Crystal, Space group, Case, Functional, Remark, Result, measured
Hf3S4Se2, -, 2D form, PBE, -, cell parameter a 3.694 Å; cell length b 19.17 Å; height difference Δz between the highest and lowest atoms 3.299 Å, -
ordered In0.5Ga0.5AlO3, R3, "Ga-site Sn (Sn_Ga), 1 in 4", PBEsol, -, cell parameter a 5.093 Å; c-axis length 13.51 Å; average nearest-neighbor distance at the 6-coordinate dopant site 2.098 Å; volume change per atom 2.986 %, -
B1 AlN, -, -, PBEsol, -, cell parameter a 4.049 Å; density ρ 4.102 g/cm³; average nearest-neighbor distance 2.024 Å; minimum interatomic distance 2.024 Å, a = 4.045 Å (powder); AlN (P63mc): density = 3.23 g/cm³ (298 K)
epsilon-CoSi, -, "Si-site As (As_Si), 1 in 16", PBEsol, -, cell parameter a 4.400 Å; average nearest-neighbor distance at the 13-coordinate dopant site 2.551 Å; volume change per atom 0.915 %, -
alpha-quartz GeO2, -, -, PBEsol, -, cell parameter a 4.988 Å; c-axis length 5.693 Å; density ρ 4.249 g/cm³; average nearest-neighbor distance 1.754 Å; minimum interatomic distance 1.754 Å, "a = 4.987, c = 5.652 Å (α-quartz type, 299 K), density = 4.28 g/cm³ (hexagonal quartz-like)"
zinc-blende CdSe, -, "Cd-site Mn (Mn_Cd), 12.5% Mn", PBEsol, -, cell parameter a 6.053 Å; average nearest-neighbor distance at the 4-coordinate dopant site 2.520 Å; volume change per atom -2.020 %, -
alpha-LiAlO2, -, "Al-site Cd (Cd_Al), under +1% of biaxial strain in the (0001) plane ({111} on the underlying cubic axes), 14.3% Cd", PBEsol, -, cell parameter a 2.831 Å; c-axis length 14.40 Å; average nearest-neighbor distance at the 6-coordinate dopant site 2.143 Å; volume change per atom 1.719 %, -
RbLuF4, R-3m, "Rb-site Sr (Sr_Rb), 1 in 4", PBEsol, -, cell parameter a 3.924 Å; c-axis length 21.05 Å; average nearest-neighbor distance at the 6-coordinate dopant site 2.456 Å; volume change per atom -1.576 %, -
ordered GaTe0.5Se0.25S0.25, P3m1, "Ga-site Si (Si_Ga) (site 1 of 4), 1 in 16", PBE+D3(BJ), -, cell parameter a 3.899 Å; c-axis length 16.00 Å; average nearest-neighbor distance at the 4-coordinate dopant site 2.541 Å; volume change per atom -0.372 %, -
Al2Ge2O7, C2/c, -, PBEsol, -, cell parameter a 7.187 Å; cell length b 7.769 Å; c-axis length 9.741 Å; density ρ 4.060 g/cm³; average nearest-neighbor distance 1.747 Å; lattice parameter β (conventional cell) 110.6 deg, "a = 7.132, b = 7.741, c = 9.702 Å (diffraction structure refinement, on the paper's own axes)"
Mn2Al5, P4/mbm, "Mn-site Zn (Zn_Mn), 25% Zn", PBE, -, cell parameter a 8.865 Å; c-axis length 2.730 Å; average nearest-neighbor distance at the 12-coordinate dopant site 2.780 Å; volume change per atom 2.920 %, -
CdSnO3, C2/m, "Sn-site Sb (Sb_Sn), 16.7% Sb", PBEsol, -, cell parameter a 12.03 Å; cell length b 3.267 Å; c-axis length 7.401 Å; average nearest-neighbor distance at the 6-coordinate dopant site 2.050 Å; volume change per atom 1.530 %, -
InCdAlO4, R3m, -, PBE, -, cell parameter a 3.358 Å; c-axis length 27.21 Å; density ρ 5.964 g/cm³; average nearest-neighbor distance 2.016 Å; average distance from In to its 6 nearest neighbors 2.217 Å, -
rammelsbergite (NiAs2), Pnnm, -, r2SCAN, "doubtful: the k-mesh, or the interpolation on it, may be too coarse", cell parameter a 4.715 Å; c-axis length 3.582 Å, "a = 4.758, b = 5.795, c = 3.544 Å (on the paper's own axes)"
eta-AuSn4, Ccce, -, PBE, -, cell parameter a 6.665 Å; cell length b 11.98 Å; c-axis length 6.555 Å; density ρ 8.525 g/cm³; average nearest-neighbor distance 2.905 Å; average distance from Au to its 8 nearest neighbors 2.921 Å, "a = 6.547, b = 11.757, c = 6.496 Å (X-ray diffraction, on the paper's own axes); AuSn4 (η, PtSn4 type, Aea2): density = 9.2 g/cm³"
MoCo2B4, Immm, -, PBEsol, -, cell parameter a 3.004 Å; cell length b 3.028 Å; c-axis length 12.34 Å; density ρ 7.605 g/cm³; average nearest-neighbor distance 1.922 Å; minimum interatomic distance 1.782 Å, "a = 3.013, b = 3.072, c = 12.524 Å (single crystal, 293 K, single-crystal X-ray diffraction, on the paper's own axes)"
ThAl4C4, I4/m, "Al-site Zn (Zn_Al), 1 in 12", r2SCAN, -, cell parameter a 8.227 Å; c-axis length 3.345 Å; average nearest-neighbor distance at the 4-coordinate dopant site 2.125 Å; volume change per atom 0.480 %, -
NaCl-type NdO, -, -, PBE, -, cell parameter a 5.035 Å; density ρ 8.340 g/cm³; average nearest-neighbor distance 2.517 Å; minimum interatomic distance 2.517 Å, "a = 4.994 Å (rock salt, phase prepared at high pressure)"
Ag3SnP7, P21/m, -, PBEsol, -, cell parameter a 6.326 Å; cell length b 11.00 Å; c-axis length 6.480 Å; density ρ 5.115 g/cm³; average nearest-neighbor distance 2.303 Å; lattice parameter β (conventional cell) 108.4 deg, "a = 6.36, b = 11.071, c = 6.518 Å (diffraction structure determination, on the paper's own axes)"
TiHfCN, R3m, "Hf-site Mo (Mo_Hf), 1 in 7", PBE, -, cell parameter a 3.141 Å; c-axis length 15.37 Å; average nearest-neighbor distance at the 6-coordinate dopant site 2.244 Å; volume change per atom -1.206 %, -
CaGa2As2, R-3m, "Ga-site Ge (Ge_Ga), 1 in 14", PBE, -, cell parameter a 4.047 Å; c-axis length 25.48 Å; average nearest-neighbor distance at the 4-coordinate dopant site 2.584 Å; volume change per atom 0.858 %, -
TiN, -, "N-site C (C_N), 1 in 16", PBEsol, -, cell parameter a 4.210 Å; average nearest-neighbor distance at the 6-coordinate dopant site 2.090 Å; volume change per atom 0.405 %, -
WN, P63mc, -, PBEsol, -, cell parameter a 2.887 Å; c-axis length 6.409 Å, -
ordered AlSe0.25S0.75, P3m1, "Se-site P (P_Se), 1 in 4", PBE+D3(BJ), -, cell parameter a 3.602 Å; c-axis length 15.71 Å; average nearest-neighbor distance at the 3-coordinate dopant site 2.286 Å; volume change per atom -0.375 %, -
InGaAlP3, Imm2, -, PBE, -, cell parameter a 3.990 Å; cell length b 3.996 Å; c-axis length 17.00 Å; density ρ 3.730 g/cm³; average nearest-neighbor distance 2.422 Å; minimum interatomic distance 2.391 Å, -
ordered GeS0.25Se0.75, Pm, "Ge-site Sb (Sb_Ge) (site 1 of 4), 6.25% Sb", rev-vdW-DF2, -, cell parameter a 4.354 Å; cell length b 3.822 Å; c-axis length 10.97 Å; average nearest-neighbor distance at the 3-coordinate dopant site 2.675 Å, -
HfSSe, P3m1, "Hf-site Ga (Ga_Hf), under +1% of biaxial strain in the (0001) plane, 11.1% Ga", PBE+D3(BJ), -, cell parameter a 3.692 Å; c-axis length 5.840 Å; average nearest-neighbor distance at the 6-coordinate dopant site 2.580 Å; volume change per atom -1.028 %, -
TiNb3Li4, R-3m, "Li-site Cu (Cu_Li) (site 1 of 2), under -1% of biaxial strain in the (111) plane, 1 in 16", PBEsol, -, cell parameter a 8.666 Å; c-axis length 5.384 Å; average nearest-neighbor distance at the 8-coordinate dopant site 2.678 Å; volume change per atom -0.262 %, -
ordered Ga0.75Al0.25P, P-4m2, -, r2SCAN, -, cell parameter a 3.863 Å; c-axis length 10.90 Å, -
TiNbRu4Al2, P4/mmm, "Al-site Si (Si_Al) (site 2 of 2), 1 in 8", LDA, -, cell parameter a 4.262 Å; c-axis length 6.031 Å; average nearest-neighbor distance at the 8-coordinate dopant site 2.574 Å; volume change per atom -0.447 %, -
HfTaSe2Te2, Pm, -, PBE+D3(BJ), -, cell parameter a 6.330 Å; cell length b 3.649 Å; c-axis length 6.357 Å, -
ordered Hf0.5Zr0.5O2, P-4m2, -, PBE, -, cell parameter a 3.608 Å; c-axis length 5.247 Å, -